Calculated properties

In the lab, K (Im-3m) shows a volume of 72.23 Å³/atom (78 K, diffraction). hcp K in #194 was studied in PET-OMAD-S (machine-learned potential), where its V/N equals 71 Å3/atom.
In₃AsSb₂ in #156 was studied in DFT (PBEsol), where its V/N equals 32 Å3/atom.
Within DFT (PBEsol), ordered In₀.₃₇₅Ga₀.₂₅Al₀.₃₇₅P in #8 (-1.5% (001) biaxial strain) (remark: doubtful) is found to have a CBM effective mass of 0.36 m₀.
ordered Zr₀.₅Ti₀.₅NbN₂ in #160 (+2% (0001) biaxial strain) was studied in r2SCAN meta-GGA, where its unit-cell edge length a equals 3.188 angstrom, its c lattice constant equals 30.00 angstrom, its ρ_calc equals 7.187 g cm⁻³, its nearest-neighbor distance averaged over all atoms equals 2.206 angstrom, its shortest Zr–neighbor distance in the first coordination shell equals 2.253 angstrom and its maximum distance from Zr to its first-shell neighbors equals 2.274 angstrom.